Computed values

formula	space group	case	functional	remark	calculated direct gap Eg,dir [eV]	experiment
tetragonal O3PbTi	-	uniaxial strain ∥ [100]: +1.2%	PBE	-	2.862	-
Zn3InAlO6	R3m	-0.75% uniaxial strain along [11-20]	PBE	-	1.263	-
ScInGaN3	P3m1	+2.25% uniaxial strain along [1-100], other dimensions held	GW (G0W0 from PBE)	-	1.178	-
wurtzite MgTe	-	from an initial WZ structure	HSE06@PBE	-	3.136	band gap = 3.49 eV (β, wurtzite, direct)
ordered Si0.5Ge0.25Sn0.25	P-4m2, #115	-	MS2	-	0.715	-
ordered Sn0.75Si0.25O2	Pmmm, #47	(010) plane strained biaxially by +1%	PBE	-	0.653	-
ordered LaSc2In0.5Ga0.5N4	Cmmm, #65	-	HSE06	-	1.012	-
CsGaS2-mC16	-	biaxially strained by +2.4% in the (001) plane, cell otherwise fixed	HSE06@PBE	-	3.924	-
LaLuO3	P3m1, #156	(0001) plane strained biaxially by -1.6%	HSE06	-	5.968	unstrained LaLuO3 (perovskite, Pnma): optical gap = 5.6 eV
antifluorite Rb2Se	-	-	PBE0	-	3.814	-
O5SnW	Pm, #6	(001) plane strained biaxially by +1.6%	GW (G0W0 from PBE)	-	2.337	-
ordered InTe0.5Se0.25S0.25	P3m1, #156	-	PBE+D3(BJ)	doubtful: the gap is so narrow that the bands may be crossed or inverted	0.165	-
rock-salt SrTe	-	-	PBE	-	2.489	smallest direct gap = 3.6 eV (optical spectroscopy)
BiO4Sb	Cmmm, #65	-	HSE03	-	2.878	-
spinel Ga2O4Zn	Fd-3m, #227	-	LDA	-	2.760	-
zinc-blende BP	-	uniaxial strain ∥ [111]: -1.5%	PBE	-	3.230	BP (F-43m): smallest direct gap = 4.25 eV (film, photo- and electroreflectance)
C	Fd-3m, #227	(001) plane strained biaxially by +1%	GW (G0W0 from PBE)	-	7.146	unstrained C (diamond, Fd-3m): smallest direct gap = 7.12 eV (natural diamond, onset of direct absorption, optical absorption)
AlO6Sc2Y	R32, #155	-	PBE	-	3.429	-
AsIn3P2	I-4m2, #119	(100) plane strained biaxially by -1.6%	HSE06	-	1.084	-
AlAs3In2	I-4m2, #119	-	HSE06	-	0.850	-
Cu2O	Pn-3m	at 3 GPa	MS2	-	0.775	Cu2O (Pn-3m) at ambient pressure: band gap = 2.17 eV (300 K, direct)
CaLaO4Sc	I4mm, #107	-	HSE06	-	3.963	-
ordered Ga0.2Sc0.8N	R-3m, #166	-	PBE	-	1.372	-
CuAu-type In0.5Ga0.5As	-	-	HSE06	-	0.713	In0.5Ga0.5As (alloy, F-43m): band gap = 0.72 eV (polycrystal, 300 K, direct, n = 5e16 to 2.5e18 cm-3, photoconductivity)
Al3La2O9Y	Cmmm, #65	biaxially strained by +2.4% in the (001) plane, cell otherwise fixed	PBEsol	-	3.220	-
BaPbSeTe	R3m, #160	uniaxial strain ∥ [0001]: +1%	PBE	-	1.612	-
ordered Zn0.5Cd0.5Ge0.5Si0.5O3	R3, #146	-	PBE0@PBE	-	5.172	-
Al2LaO6Y	R32, #155	+2.4% strain along [0001], no Poisson relaxation	vdW-DF-cx	-	4.655	-
cubic Ag2O	Pn-3m, #224	P = 2 GPa	RPBE	doubtful: the gap is so narrow that the bands may be crossed or inverted	0.064	Ag2O (Pn-3m) at ambient pressure: band gap = 1.2 eV
ordered In0.5Ga0.5Se	P6_3mc, #186	biaxially strained by -1.5% in the (0001) plane, cell otherwise fixed	HSE06@PBE	-	1.377	-
NbNO	I41md	-	GW (G0W0 from PBE)	-	2.192	NbNO (P21/c): optical gap = 2.1 eV (at an unstated temperature, on a film)
ordered Cd0.25Zn0.75O	I-42m, #121	-	PBEsol	-	0.199	Cd0.25Zn0.75O (alloy, P63mc): band gap = 2.46 eV (film, near-band-edge luminescence)